Experimentally, SnO2 (cassiterite, P42/mnm) has a formation enthalpy of -581 kJ/mol (298 K).
Task: estimate the r2SCAN result for tin dioxide (SnO₂) (P6₂22).
Answer: formation energy -1.36 eV per atom

Q: What does PBEsol give for D019 Ti3Sn (P63/mmc)?
A: The formation energy is -0.35 eV per atom.

Q: What does MACE-MPA-0 (machine-learned potential) give for Na₂Nb₂O₃Se₃ (R3)?
A: The formation energy is -1.50 eV per atom.

Measurements on GaSe (P-6m2) find a formation enthalpy of -159 kJ/mol (298 K).
Task: estimate the rVV10 result for ε-gallium selenide (remark: doubtful: it includes the strain energy of another functional's geometry).
Answer: formation energy -0.55 eV per atom

Q: What does PBEsol give for Os₄Hg₃Si₃ (C2/m)?
A: The formation energy is 0.15 eV per atom.

Q: What does PBE give for Nb6PtPd (P4/mmm)?
A: The formation energy is -0.21 eV per atom.

Task: estimate the PBE result for V4Fe4Ga7 (I4/mmm).
Answer: formation energy -0.09 eV per atom

Q: What does PBE give for Nd₂Cr₂GeS₈ (Cmc2₁)?
A: The formation energy is -1.32 eV per atom.

Task: estimate the LDA result for Ba2CaZr3O9 (P-3m1) (remark: doubtful: it includes the strain energy of another functional's geometry).
Answer: formation energy -3.74 eV per atom

Q: What does PBE give for HfZr₃O₈ (Immm)?
A: The formation energy is -3.45 eV per atom.

Task: estimate the PBE result for AuAsF₄ (Cmmm) (remark: doubtful: it includes the strain energy of another functional's geometry).
Answer: formation energy -1.31 eV per atom

Q: What does MS2 give for W2NbGe2Si4 (C2/m) (remark: doubtful: it includes the strain energy of another functional's geometry)?
A: The formation energy is -0.22 eV per atom.